First-principles data

[PBEsol] spinel Sc2CdS4: hole mass (harmonic mean over directions) = 0.411 m_e
[HSE06+D3] thiourea (CH4N2S) (#62), -1.2% uniaxial strain along [001]: calculated smallest direct gap = 4.629 eV
[r²SCAN] Ag2AlGaSe4 (#82), +1.6% biaxial strain in the (001) plane, other dimensions held: hole mass (harmonic mean over directions) = 0.381 m_e, energy relative to the unstrained cell = 4.707 meV/atom, mean in-plane stress, positive in tension = 1.901 GPa
[PBEsol] Ag2CuRu2 (#139): elastic constant C33 = 218.2 GPa, elastic constant C44 = 86.93 GPa, Poisson's ratio (Hill average) = 0.303, longitudinal speed of sound in a polycrystal = 5.096 km/s, transverse speed of sound in a polycrystal = 2.711 km/s, elastic Debye temperature = 371.0 K
[r²SCAN] Cu12Ga3Ge (#42): longest distance from Ga to its first shell of neighbours = 2.628 Å
[PBEsol] Mn2Rh3Ge (#164), at 6 GPa: net moment = 1.49 μB/atom
[r2SCAN+rVV10] Ti4IrNi3 (R-3m), +1.6% biaxial strain in the (0001) plane: calculated band gap = 0.00 eV
[HSE06] 21H-SiC (#156), +2% biaxial strain in the (0001) plane: strain normal to the (0001) plane = -0.384 %
[PET-OMat-S (machine-learned potential)] USiS (#129), +2.4% biaxial strain in the (001) plane, other dimensions held: energy relative to the unstrained cell = 19.16 meV/atom, mean in-plane stress, positive in tension = 6.348 GPa
[r²SCAN] Sb3GaS4Te2 (Cm): mean distance from the Sb site to its 4 nearest neighbours = 2.860 Å
[r2SCAN+D3(BJ)] C10H6Br2AgI4N2 (#2), at 1 GPa (remark: doubtful: the average over energy may be far from the value at the Fermi level itself, and can even change the other way): density of states within about 0.4 eV of the Fermi level = 0.115 states/eV per atom
[GLLB-SC] RbTe (#189), at 0.5 GPa: mean electron mass = 0.27 m_e
[MACE-MPA-0 (machine-learned potential)] Y7Ni2TeSe (#44): volume = 25.6 Å³/atom
[vdW-DF2] V12Cr2SiGe (Fm-3): energy of formation = -0.11 eV/atom
[HSE12s] Ga2TeSe (#164), at 4 GPa: calculated smallest direct gap = 1.141 eV; vs expt.: GaTe0.5Se0.5 (alloy, monoclinic, C2/m): band gap 1.8 eV (nanostructure, photoluminescence)
[HSE06] La6Zn4CdSi (Cmmm): density of states within about 0.4 eV of the Fermi level = 0.692 states/eV per atom